Simulation summary

Ga₂In₂P₃Sb (Amm2, no. 38)
functional: TPSS
remark: doubtful: it includes the strain energy of another functional's geometry
E_form: -0.18 eV/atom

NaNbS2 (P63/mmc), +3% biaxial strain in the (11-20) plane, other dimensions held
functional: GGA-PBEsol
strain energy: 17.69 meV per atom
mean in-plane stress (negative in compression): 5.068 GPa

PdS₂ (Pa3̄, no. 205), constrained to the PdSe₂ lattice
functional: RPBE
N(E) within ~0.4 eV of EF: 0.626 states/eV per atom

alabandite (MnS), under 3 GPa pressure
functional: SevenNet-l3i5 (machine-learned potential)
remark: not the ground state; without LO-TO splitting
highest phonon wavenumber at q = 0 (without LO–TO splitting): 222 cm^-1
experiment: MnS (rock salt, Fm-3m) at ambient pressure: highest zone-centre phonon = 185 cm⁻¹ (infrared reflectance)

Bi₃SbS₃Te₃ (R3m, no. 160)
functional: r²SCAN
remark: doubtful: it includes the strain energy of another functional's geometry
E_form: -0.24 eV/atom

NaK₂Cl₃ (P3̄m1, no. 164), ε_biax = -0.75% in the (0001) plane
functional: GGA-PBEsol
strain energy: 0.429 meV per atom
mean in-plane stress (negative in compression): -0.236 GPa

In3GaAl2N6 (P3m1), +1% biaxial strain in the (10-10) plane
functional: GGA-PBEsol
strain energy: 2.301 meV per atom
mean in-plane stress (negative in compression): 2.922 GPa

ZnMgGe₂O₆ (R3, no. 146), +0.8% axial strain in the [0001] direction
functional: HSE06@PBE
computed direct gap Eg,dir: 4.908 eV

In₂Fe₃ (R3̄m, no. 166)
functional: r²SCAN
net magnetic moment μ: 1.40 μB/atom

MoWO₆ (P4mm, no. 99), ε_biax = -0.8% in the (001) plane
functional: HSE06@PBE
computed direct gap Eg,dir: 1.824 eV

BiNa₂SbO₆ (R3, no. 146), ε_biax = +0.5% in the (0001) plane
functional: GGA-PBE
strain energy: 0.405 meV per atom
mean in-plane stress (negative in compression): 1.135 GPa

GeS, atomically thin sheet
functional: GGA-PBE
remark: doubtful: it relaxed to a cell whose proportions differ from the given one's by over 8%
ionization energy: 5.08 eV

ZnCdSeTe (P3m1, no. 156), ε_biax = +2.25% in the (112̄0) plane
functional: PBE+D3(BJ)
hole effective mass mh* harmonically averaged over directions: 0.169 m_0
strain energy: 7.168 meV per atom
mean in-plane stress (negative in compression): 1.821 GPa

SnMgO₂ (P4mm, no. 99), under 2 GPa pressure
functional: PBE+D3(BJ)
change in cell volume: -7.469 %

InN, ε_biax = +1.5% in the (101̄0) plane
functional: GFN1-xTB (tight binding)
atomic volume: 17.7 Å^3/atom
experiment: unstrained InN (P63mc): volume = 15.39 Å³/atom (diffraction)

ilmenite-type SnMgO₃ (R3̄, no. 148), uniaxially strained by +1.5% along [0001], zero transverse strain
functional: SevenNet-0 (machine-learned potential)
strain energy: 1.598 meV per atom
axial stress under uniaxial loading (tensile positive): 2.896 GPa

AlGaN₂ (P3m1, no. 156), ε_biax = +3.6% in the (0001) plane
functional: GGA-PBE
lattice parameter a: 3.280 Å
lattice constant c: 15.31 Å
ρ_calc: 4.355 g cm⁻³
nearest-neighbor distance averaged over all atoms: 1.942 Å
smallest first-neighbour distance of gallium: 1.972 Å
longest Ga–neighbour distance in the first coordination sphere: 2.002 Å

Si (C2/m, no. 12), +3.6% axial strain in the [100] direction
functional: GGA-PBE
computed direct gap Eg,dir: 0.581 eV
experiment: unstrained Si (Fd-3m): smallest direct gap = 3.4 eV (300 K)

rock-salt HfC (Fm-3m), +2% uniaxial strain along [001]
functional: GGA-PBE
N(E) within ~0.2 eV of EF: 0.143 states/eV per atom
strain energy: 6.911 meV per atom
axial stress under uniaxial loading (tensile positive): 8.572 GPa

HfMoN2 (P-6m2)
functional: PET-OMAD-S (machine-learned potential)
E_form: -1.08 eV/atom

Al₂PAs (P3m1, no. 156)
functional: PET-OMAD-S (machine-learned potential)
c44: 31.17 GPa
polycrystalline Poisson's ratio ν (Hill average): 0.282
hardness (Vickers, empirical estimate): 5.703 GPa
aggregate compressional wave velocity VP: 6.369 km/s
polycrystalline transverse sound velocity: 3.509 km/s
θD^el: 417.8 K

KHAs₂O₆ (P2₁/c, no. 14), ε_biax = +3.6% in the (100) plane
functional: PET-OMat-S (machine-learned potential)
atomic volume: 14.7 Å^3/atom
experiment: unstrained KHAs2O6 (P21/c): volume = 13.29 Å³/atom (293 K, diffraction)

TiCrN₂ (P4/mmm, no. 123), +2.4% axial strain in the [001] direction
functional: GGA-PBEsol
lattice parameter a: 2.929 Å
lattice constant c: 4.231 Å
ρ_calc: 5.848 g cm⁻³
nearest-neighbor distance averaged over all atoms: 2.071 Å
smallest first-neighbour distance of titanium: 2.071 Å
longest Ti–neighbour distance in the first coordination sphere: 2.116 Å

Li₃AgH₈N₄ (I4̄, no. 82)
functional: GGA-PBEsol
lattice parameter a: 4.875 Å
lattice constant c: 11.10 Å
ρ_calc: 2.427 g cm⁻³
nearest-neighbor distance averaged over all atoms: 1.309 Å